Computed values

crystal & symmetry & case & theory & cell volume per atom [Å³/atom] & lab value \\
\hline
Mg2SiO4 & Fd-3m & +1.5% uniaxial strain along [111] & r²SCAN & 9.4 & unstrained Mg2SiO4 (Fd-3m): volume 9.36 Å³/atom (diffraction) \\
BaMgTe2 & Cmcm & - & HSE & 36.8 & - \\